Computed values

optB86b-vdW run on half-Heusler TiIrSb in F-43m finished: energy of formation = -0.76 eV/atom
phonons alone in r²SCAN, at 300 K run on MgNi₃B₂ in Cccm, #66 finished: mean free path of electrons at 300 K in r2SCAN = 8.6 nm
HSE06 hybrid DFT run on ScSbSe₃ in Pnma, #62 finished: computed least direct gap = 1.72 eV
r2SCAN meta-GGA run on Sc7B10S2 in P-6m2 finished: highest vibration at Γ, without the longitudinal shift = 753 cm⁻¹
r²SCAN+rVV10 run on Na₂SnBrCl₃ in Imm2, #44 finished: energy of formation = -1.62 eV/atom
r²SCAN+U run on LiWOF₄ in P4/n, #85 finished: Debye mean of the sound speeds = 2.00 km/s, highest sound speed in any direction = 4.97 km/s, lowest sound speed in any direction = 1.32 km/s, acoustic impedance of a polycrystal = 16.8 MRayl, least lattice thermal conductivity at 300 K by Cahill's model = 0.68 W/(m K)
r2SCAN meta-GGA run on YMgPt₂ in P4/mmm, #123 finished: volume = 18.5 Å³/atom
r2SCAN meta-GGA run on Sc₃TiB₈ in Cmmm, #65 finished: largest atomic moment = 0.06 μB, magnetisation = 0.02 T, size of the spin polarisation at Fermi level = 11 %
r²SCAN+rVV10 run on Li₃Nd₂(BO₃)₃ in P2₁/c, #14 (remark: 4f moments left out) finished: net moment = 0.00 μB/atom
r2SCAN meta-GGA run on Ta₂IrB₂ in P4/mbm, #127 finished: shear modulus = 172 GPa, Young's modulus = 435 GPa
a Pourbaix diagram (r²SCAN, with tabulated energies of ions and oxides) run on Cu₃GaS₄ in I-42m, #121, pH: 7 finished: driving force to decompose in water at pH 7 and 0.2 V = 0.00 eV per atom, share of its atoms other than O and H that dissolve or leave as gas at pH 7 and 0.2 V = 0.00 %, volume of the solids with oxygen that it turns into at pH 7 and 0.2 V, over its own = 0.0
r2SCAN meta-GGA run on TiNiGe in Pnma, #62 finished: energy of formation = -0.70 eV/atom